DFT results

DFT (r2SCAN) run on Zr7CuC6 (space group R-3) finished: cell volume per atom = 13.8 Å^3/atom
DFT (r2SCAN) run on CaNiO3 (space group Pnma) finished: cell volume per atom = 10.1 Å^3/atom
DFT (r2SCAN) run on ScIr2Al (space group Fm-3m) finished: cell volume per atom = 14.9 Å^3/atom
DFT (r2SCAN) run on Rh2Au3Zn3 (space group P21/m), no spin finished: cell volume per atom = 15.1 Å^3/atom
DFT (r2SCAN) run on Ba2SnB6S12 (space group R-3) finished: cell volume per atom = 22.7 Å^3/atom
DFT (r2SCAN) run on Ti3Ge (space group I-4) finished: cell volume per atom = 16.7 Å^3/atom
hybrid DFT (HSE06) run on alpha-PbO2-type GeO2 finished: cell volume per atom = 9.1 Å^3/atom [observed: GeO2 (P42/mnm): volume = 9.26 Å³/atom (diffraction)]
r2SCAN+rVV10 run on HgCd3S4 (space group P-43m) finished: cell volume per atom = 25.2 Å^3/atom
DFT (r2SCAN) run on ZrNb3N5 (space group Cm) finished: cell volume per atom = 11.7 Å^3/atom
DFT (r2SCAN) run on NbZnGaAl (space group I-4m2) finished: cell volume per atom = 15.7 Å^3/atom
DFT (r2SCAN) run on Nb4N5 (space group I4/m) finished: cell volume per atom = 11.2 Å^3/atom [observed: volume = 11.28 Å³/atom (diffraction)]
DFT (r2SCAN) run on RhIrP (space group F-43m) finished: cell volume per atom = 14.1 Å^3/atom
r2SCAN+rVV10 run on Th2HfSe6 (space group P-31m) finished: cell volume per atom = 30.6 Å^3/atom
DFT (r2SCAN) run on Na3LiMo6Se8 (space group R-3) finished: cell volume per atom = 20.8 Å^3/atom
r2SCAN+rVV10 run on InGaTeSe (space group P-6m2) finished: cell volume per atom = 30.0 Å^3/atom
r2SCAN+rVV10 run on Al3SbTe2 (space group P3m1) finished: cell volume per atom = 30.7 Å^3/atom
DFT (r2SCAN) run on AlF3 (space group P-1) finished: cell volume per atom = 11.2 Å^3/atom [observed: AlF3 (R-3c): volume = 10.90 Å³/atom (diffraction)]
DFT (r2SCAN) run on Cs2PbW3O12 (space group P-3c1) finished: cell volume per atom = 22.8 Å^3/atom
r2SCAN+rVV10 run on K8Sr8Sn8HCl38F (space group P1) finished: cell volume per atom = 26.3 Å^3/atom
DFT (r2SCAN) run on Sc4Bi2O (space group I4/mmm) finished: cell volume per atom = 21.1 Å^3/atom
SCAN run on Ru3Nb4O14 (space group P42/mnm) finished: cell volume per atom = 11.3 Å^3/atom
DFT (r2SCAN) run on BeSiN2 (space group I-42d) finished: cell volume per atom = 8.6 Å^3/atom [observed: BeSiN2 (Pna21): volume = 8.36 Å³/atom (diffraction)]
r2SCAN+U run on BaV(PO4)2 (space group C2/m) finished: cell volume per atom = 13.6 Å^3/atom
DFT (r2SCAN) run on Li3AlO2 (space group P-3m1) finished: cell volume per atom = 11.5 Å^3/atom